Calculated properties

[PET-OMat-S (machine-learned potential)] anatase titanium dioxide (space group I4_1/amd), biaxially strained by -0.8% in the (001) plane: mean κ_lat (T = 300 K) = 8.066 W/m-K, basal-plane (⊥ c) lattice thermal conductivity at T = 300 K = 9.788 W/m-K, phonon thermal conductivity along the c-axis at 300 K = 4.624 W/m-K, orientation-averaged phonon thermal conductivity at 300 K for isotopically pure material = 8.086 W/m-K [measured: TiO2 (I41/amd): thermal conductivity 13.9 W/(m K) (film, 345 nm, in the basal plane, 295 K, beam-offset time-domain thermoreflectance), thermal conductivity 4.3 W/(m K) (film, 345 nm, along c, 295 K, time-domain thermoreflectance); TiO2 (anatase, I41/amd): thermal conductivity 5.7 W/(m K) (300 nm polycrystalline sputtered film, through-thickness, electrical conductivity below 3 S/m, pulsed light heating thermoreflectance)]